Simulation summary

formula & symmetry & system & theory & average volume per atom [A^3/atom] & expt. \\
\hline
InP (indium(III) phosphide) & - & - & LDA & 25 & volume = 25.27 Å³/atom (diffraction) \\
Li$_{3}$Sb (lithium antimonide) & Immm, no. 71 & - & LDA & 16 & Li3Sb (Fm-3m): volume = 17.64 Å³/atom (diffraction) \\
CsCl-type iron monosilicide & - & (111)-plane biaxial strain: +2% & PBEsol & 10 & - \\
SrMg6In2 & P4/mmm & - & PBEsol & 25 & - \\
Sc2GaAlN4 & P4/mmm & - & PBEsol & 10 & - \\
Cu$_{2}$CdSnS$_{2}$Te$_{2}$ & Fmm2, no. 42 & at 1 gigapascals & r2SCAN & 25 & - \\
WMoS$_{3}$Se & P3m1, no. 156 & - & LDA & 18 & - \\
hexagonal tungsten carbide & P$\bar{6}$m2, no. 187 & [0001] axis strained uniaxially by +2.4% & rev-vdW-DF2 & 11 & unstrained WC (P-6m2): volume = 10.32 Å³/atom (diffraction) \\